| Formula | Symmetry | Case | Functional | Remark | Result | observed |
|---|---|---|---|---|---|---|
| niobium arsenide (NbAs) | I41md, tetragonal | - | r²SCAN | - | G_VRH 94.83 GPa; Young's modulus E in the Hill approximation 240.2 GPa; elastic stiffness constant C11 288.6 GPa; elastic stiffness constant C12 142.0 GPa; elastic stiffness constant C13 114.7 GPa; elastic stiffness constant C33 235.2 GPa | - |
| antiperovskite Ca3PbO | Pm-3m | - | LDA | - | G_VRH 52.21 GPa; Young's modulus E in the Hill approximation 123.1 GPa; elastic stiffness constant C11 125.5 GPa; elastic stiffness constant C12 33.00 GPa; elastic stiffness constant C44 56.60 GPa; VRH Poisson's ratio 0.179 | - |
| Ni2PdIrSi4 | Pm, monoclinic | - | SevenNet-0 (machine-learned potential) | doubtful: it relaxed to a cell whose proportions differ from the given one's by over 8% | G_VRH 43.23 GPa; Young's modulus E in the Hill approximation 119.0 GPa | - |
| Ti2TaRu3 | P4/mmm | - | PET-OMAD-S (machine-learned potential) | - | G_VRH 89.50 GPa; Young's modulus E in the Hill approximation 236.3 GPa; elastic stiffness constant C11 338.8 GPa; elastic stiffness constant C12 131.9 GPa; elastic stiffness constant C13 173.3 GPa; elastic stiffness constant C33 342.3 GPa | - |
| t-tellurium | - | - | PBE+D3(BJ) | doubtful | G_VRH 23.92 GPa; Young's modulus E in the Hill approximation 58.85 GPa; elastic stiffness constant C11 54.67 GPa; elastic stiffness constant C12 12.07 GPa; elastic stiffness constant C13 33.34 GPa; elastic stiffness constant C33 87.14 GPa | shear modulus 15.7 GPa (A8), Young's modulus 41 GPa, C11 32.57 GPa (trigonal, single crystal, 298 K), C12 9 GPa (single crystal, 293 K, ultrasonic), C13 24.9 GPa (trigonal, single crystal, constant electric field), C33 72.2 GPa (trigonal, single crystal) |
| SrHfO3 | Pm-3m | on the lattice of SrTiO3 | LDA | - | G_VRH 153.2 GPa; Young's modulus E in the Hill approximation 402.1 GPa; elastic stiffness constant C11 761.9 GPa; elastic stiffness constant C12 155.4 GPa; elastic stiffness constant C44 93.33 GPa | unstrained SrHfO3 (orthorhombic perovskite, Pnma): shear modulus 87.9 GPa (ceramic, 298 K, 91% dense, ultrasonic pulse-echo); unstrained SrHfO3 (perovskite, Pnma): Young's modulus 220 GPa (polycrystal, 91% dense) |
| CrTa7N8 | P-3m1, trigonal | - | SevenNet-l3i5 (machine-learned potential) | - | G_VRH 139.4 GPa; Young's modulus E in the Hill approximation 362.6 GPa; VRH Poisson's ratio 0.300; longitudinal acoustic velocity (polycrystalline average) 5.945 km s⁻¹; aggregate shear-wave velocity VS 3.176 km s⁻¹; ΘD (elastic) 478.7 K | - |
| magnesium tin nitride (MgSnN2) | P3m1, trigonal | lattice fixed to that of MgGeN2 | PET-OMat-S (machine-learned potential) | - | G_VRH 50.38 GPa; Young's modulus E in the Hill approximation 140.3 GPa; elastic stiffness constant C11 312.4 GPa; elastic stiffness constant C12 196.0 GPa; elastic stiffness constant C13 157.3 GPa; elastic stiffness constant C33 314.1 GPa | - |
| antimony telluride (Sb2Te3) | Pnma, orthorhombic | - | MACE-MPA-0+D3(BJ) (machine-learned potential) | - | G_VRH 9.32 GPa; Young's modulus E in the Hill approximation 24.78 GPa; VRH Poisson's ratio 0.329 | Sb2Te3 (R-3m): shear modulus 18 GPa (polycrystal, 300 K, resonant ultrasound), Young's modulus 45 GPa (polycrystal, 300 K, resonant ultrasound) |
| InGa2AlO6 | R3 | - | MACE-MPA-0 (machine-learned potential) | - | G_VRH 83.64 GPa; Young's modulus E in the Hill approximation 217.8 GPa; elastic stiffness constant C11 335.5 GPa; elastic stiffness constant C12 155.0 GPa; elastic stiffness constant C13 103.8 GPa; elastic stiffness constant C33 275.9 GPa | - |
| Cd4SeS3 | P-43m, cubic | - | PET-OMat-S (machine-learned potential) | - | G_VRH 17.34 GPa; Young's modulus E in the Hill approximation 46.67 GPa; elastic stiffness constant C11 63.86 GPa; elastic stiffness constant C12 43.72 GPa; elastic stiffness constant C44 24.95 GPa; VRH Poisson's ratio 0.346 | - |
| Sn2TeS | P4/mmm, tetragonal | lattice fixed to that of Pb2TeS | SevenNet-l3i5 (machine-learned potential) | - | G_VRH 18.47 GPa; Young's modulus E in the Hill approximation 45.31 GPa; elastic stiffness constant C11 51.71 GPa; elastic stiffness constant C12 25.33 GPa; elastic stiffness constant C13 5.66 GPa; elastic stiffness constant C33 71.75 GPa | - |
| PtCu2Al2 | R3m | - | PET-OMat-S (machine-learned potential) | - | G_VRH 44.71 GPa; Young's modulus E in the Hill approximation 119.9 GPa; elastic stiffness constant C11 170.6 GPa; elastic stiffness constant C12 97.82 GPa; elastic stiffness constant C13 89.69 GPa; elastic stiffness constant C33 250.3 GPa | - |
| CuAu-ordered GaInSb2 | P-4m2, tetragonal | - | LDA | doubtful: the k-mesh, or the interpolation on it, may be too coarse | G_VRH 23.86 GPa; Young's modulus E in the Hill approximation 61.85 GPa; elastic stiffness constant C11 82.20 GPa; elastic stiffness constant C12 30.22 GPa; VRH Poisson's ratio 0.296; empirical-model Hv 3.603 GPa | - |
| B2 NiTi | Pm-3m | - | EAM (force field) | - | G_VRH 42.92 GPa; Young's modulus E in the Hill approximation 116.0 GPa; elastic stiffness constant C11 145.8 GPa; elastic stiffness constant C12 121.5 GPa; elastic stiffness constant C44 92.58 GPa | Young's modulus 83 GPa (austenite, approximate value), C11 180 GPa (B2), C12 150 GPa (B2), C44 40 GPa (B2); NiTi (phase not stated): shear modulus 27 GPa (parent (austenite) phase) |
| hexagonal gallium phosphide | - | - | GFN1-xTB (tight binding) | - | G_VRH 38.69 GPa; Young's modulus E in the Hill approximation 97.83 GPa; elastic stiffness constant C11 125.6 GPa; elastic stiffness constant C12 46.59 GPa; elastic stiffness constant C13 32.88 GPa; elastic stiffness constant C33 146.5 GPa | GaP (F-43m): shear modulus 56.5 GPa, Young's modulus 140 GPa |
| In4Ga2NSb5 | P3m1 | - | PET-OMAD-S (machine-learned potential) | - | G_VRH 13.04 GPa; Young's modulus E in the Hill approximation 35.85 GPa; elastic stiffness constant C11 57.78 GPa; elastic stiffness constant C12 44.74 GPa; elastic stiffness constant C13 32.43 GPa; elastic stiffness constant C33 98.15 GPa | - |
| Nb3Ta2N5 | Cm, monoclinic | - | PET-MAD-S 1.6 (machine-learned potential) | - | G_VRH 212.8 GPa; Young's modulus E in the Hill approximation 509.5 GPa | - |
| scandium aluminate (ScAlO3) | R32, rhombohedral | ordering with R32 symmetry, 88% of pairs unlike | rigid-ion Morse (force field) | - | G_VRH 103.9 GPa; Young's modulus E in the Hill approximation 272.0 GPa; elastic stiffness constant C11 402.1 GPa; elastic stiffness constant C12 182.1 GPa; elastic stiffness constant C13 150.2 GPa; elastic stiffness constant C33 372.6 GPa | ScAlO3 (perovskite, Pnma): shear modulus 140 GPa (isotropic aggregate) |
| Au2YBaO5 | P4/mmm, tetragonal | - | MACE-MPA-0 (machine-learned potential) | - | G_VRH 26.15 GPa; Young's modulus E in the Hill approximation 71.71 GPa; elastic stiffness constant C11 232.1 GPa; elastic stiffness constant C12 106.3 GPa; elastic stiffness constant C13 67.02 GPa; elastic stiffness constant C33 72.60 GPa | - |
| LiNa2Sb3S6 | P2/m, monoclinic | - | PET-MAD-S 1.6 (machine-learned potential) | - | G_VRH 33.14 GPa; Young's modulus E in the Hill approximation 84.23 GPa; VRH Poisson's ratio 0.271; longitudinal acoustic velocity (polycrystalline average) 5.102 km s⁻¹; aggregate shear-wave velocity VS 2.860 km s⁻¹; ΘD (elastic) 344.3 K | - |
| YLaSb2 | P4/mmm, tetragonal | - | PET-MAD-S 1.6 (machine-learned potential) | - | G_VRH 31.22 GPa; Young's modulus E in the Hill approximation 79.00 GPa; elastic stiffness constant C11 96.15 GPa; elastic stiffness constant C12 53.78 GPa; elastic stiffness constant C13 18.14 GPa; elastic stiffness constant C33 132.7 GPa | - |
| MnCo6O8 | Fm-3m, cubic | - | PET-OMat-S (machine-learned potential) | not the ground state | G_VRH 61.36 GPa; Young's modulus E in the Hill approximation 161.4 GPa; elastic stiffness constant C11 223.8 GPa; elastic stiffness constant C12 106.2 GPa; elastic stiffness constant C44 63.13 GPa; VRH Poisson's ratio 0.315 | - |
| Ti2CaBaO6 | Imm2, orthorhombic | - | rigid-ion Morse (force field) | doubtful | G_VRH 95.34 GPa; Young's modulus E in the Hill approximation 240.6 GPa; VRH Poisson's ratio 0.262; longitudinal acoustic velocity (polycrystalline average) 7.655 km s⁻¹; aggregate shear-wave velocity VS 4.348 km s⁻¹; ΘD (elastic) 626.0 K | - |
| zinc-blende cadmium sulfide | - | - | r²SCAN | - | G_VRH 17.06 GPa; Young's modulus E in the Hill approximation 46.85 GPa; elastic stiffness constant C11 73.66 GPa; elastic stiffness constant C12 55.35 GPa; elastic stiffness constant C44 25.85 GPa | CdS (P63mc): shear modulus 15 GPa, Young's modulus 45 GPa |
| Al4CuNiIr2 | Cmmm, orthorhombic | - | PET-OMat-S (machine-learned potential) | - | G_VRH 79.26 GPa; Young's modulus E in the Hill approximation 206.3 GPa; VRH Poisson's ratio 0.301; longitudinal acoustic velocity (polycrystalline average) 5.375 km s⁻¹; aggregate shear-wave velocity VS 2.865 km s⁻¹; ΘD (elastic) 403.1 K | - |
| 4H-germanium | - | - | optB88-vdW | - | G_VRH 39.01 GPa; Young's modulus E in the Hill approximation 95.41 GPa; elastic stiffness constant C11 111.4 GPa; elastic stiffness constant C12 31.92 GPa; elastic stiffness constant C13 25.86 GPa; elastic stiffness constant C33 126.7 GPa | Ge (Fd-3m): shear modulus 54.5 GPa (isotropic aggregate from single-crystal elastic data), Young's modulus 131.6 GPa (isotropic aggregate from single-crystal data) |
| YSc2N3 | P-3m1, trigonal | - | PET-MAD-S 1.6 (machine-learned potential) | - | G_VRH 144.2 GPa; Young's modulus E in the Hill approximation 338.0 GPa; elastic stiffness constant C11 356.5 GPa; elastic stiffness constant C12 79.04 GPa; elastic stiffness constant C13 72.69 GPa; elastic stiffness constant C33 382.0 GPa | - |
| AlMoWNi | F-43m, cubic | - | EAM (force field) | - | G_VRH 42.97 GPa; Young's modulus E in the Hill approximation 117.3 GPa; elastic stiffness constant C11 175.0 GPa; elastic stiffness constant C12 128.8 GPa; elastic stiffness constant C44 65.02 GPa; VRH Poisson's ratio 0.364 | - |
| rosiaite-type NiSb2O6 | P-31m | - | GGA-PBEsol | - | G_VRH 68.62 GPa; Young's modulus E in the Hill approximation 178.2 GPa; elastic stiffness constant C11 307.1 GPa; elastic stiffness constant C12 148.7 GPa; elastic stiffness constant C13 82.46 GPa; elastic stiffness constant C33 171.6 GPa | - |
| Al2Ta3Ti3C4 | P-3m1, trigonal | - | MACE-MPA-0 (machine-learned potential) | - | G_VRH 128.6 GPa; Young's modulus E in the Hill approximation 316.1 GPa; elastic stiffness constant C11 386.8 GPa; elastic stiffness constant C12 116.5 GPa; elastic stiffness constant C13 108.0 GPa; elastic stiffness constant C33 318.9 GPa | - |
| AlScY2N4 | P2/m, monoclinic | - | r²SCAN | - | G_VRH 115.6 GPa; Young's modulus E in the Hill approximation 288.3 GPa; VRH Poisson's ratio 0.246; longitudinal acoustic velocity (polycrystalline average) 8.162 km s⁻¹; aggregate shear-wave velocity VS 4.734 km s⁻¹ | - |